Simulation summary

- SrAl2P2 in #194: PBEsol+D3(BJ) volume per atom 22 A^3/atom
- Hf2Te in C2/m, +2% biaxial strain in the (001) plane: PET-OMat-S (machine-learned potential) volume per atom 25 A^3/atom
- rock-salt ZrS in #225: PBEsol volume per atom 17 A^3/atom; vs experiment: ZrS (P4/nmm): volume = 19.88 Å³/atom (diffraction)
- Nb3Mo2VC2N4 in #8: r2SCAN+rVV10 volume per atom 10 A^3/atom
- La2Al2Pb3Ge in #156: PBEsol volume per atom 28 A^3/atom
- ordered InP0.2As0.8 in #44, (100) in-plane biaxial strain of +0.75%: PBEsol volume per atom 28 A^3/atom
- HfCoGe in #62, +1% uniaxial strain parallel to [010]: r²SCAN volume per atom 15 A^3/atom
- Heusler MnRu2Sb: HSE06 volume per atom 15 A^3/atom
- Pd5AuBi4 in Immm, at 2 GPa: PBEsol volume per atom 20 A^3/atom
- Mn2Ga2Si in #164, (0001) in-plane biaxial strain of -1%: PET-OMat-S (machine-learned potential) volume per atom 14 A^3/atom
- ScInS2 in P-3m1: PET-MAD-S 1.6 (machine-learned potential) volume per atom 23 A^3/atom
- wurtzite GaAs: r²SCAN volume per atom 23 A^3/atom; vs experiment: GaAs (F-43m): volume = 22.59 Å³/atom (diffraction)